Computed values

When a nanosheet of HfPtS4 (space group P2/m) (3 layers) is calculated with DFT (LDA), the computed smallest direct gap is 0.972 eV. When a nanosheet of GaTeCl (space group Pnnm) (2 layers) is calculated with r2SCAN+D3(BJ)-ATM, the computed smallest direct gap is 2.771 eV. When an Al5GaSb6(010) slab (space group Cm) (13.2 Å film) is calculated with vdW-DF2, the computed smallest direct gap is 1.193 eV. We ran HSE06@PBE on a HfZrSe4(010) slab (space group P21/m) (7.9 Å film) and found that its computed smallest direct gap is 1.789 eV. When RbKCl2 (space group P4/mmm) is calculated with DFT-PBE, the computed smallest direct gap is 5.377 eV. We ran rev-vdW-DF2 on Hf4S5Se3 (space group Cm) and found that its computed smallest direct gap is 0.675 eV. We ran PBE0@PBE on a nanosheet of Sb2Cl3I3 (space group P31m) (1 layer) and found that its computed smallest direct gap is 4.028 eV. We ran revPBE+D3(BJ) on a HInO2(100) slab (space group Pmn21) (9.8 Å film) and found that its computed smallest direct gap is 2.010 eV. In the lab, HInO2 (Pmn21) shows an optical gap of 3.7 eV (at an unstated temperature, by diffuse reflectance, on a powder). We ran PBEsol+D3(BJ) on a GeSiO4(100) slab (space group Cmmm) (6.1 Å film) and found that its computed smallest direct gap is 2.942 eV. When the (11-20) surface of Cd2HgS2Se (space group P3m1) (6.4 Å film) is calculated with RPBE, the computed smallest direct gap is 1.649 eV. We ran LDA (VWN) on a nanosheet of skippenite (Bi2Se2Te) (space group R-3m) (3 layers) and found that its computed smallest direct gap is 0.553 eV. In the lab, bulk Bi2Se2Te (alloy, R-3m) shows a band gap of 0.25 eV (ARPES at 10-80 K). When a sheet of WSSe (space group R3m) (2 layers) is calculated with optB86b-vdW, the computed smallest direct gap is 1.117 eV. Measurements on WSSe (alloy, P63/mmc) find an optical gap of 1.77 eV (1 layer, micro-photoluminescence peak).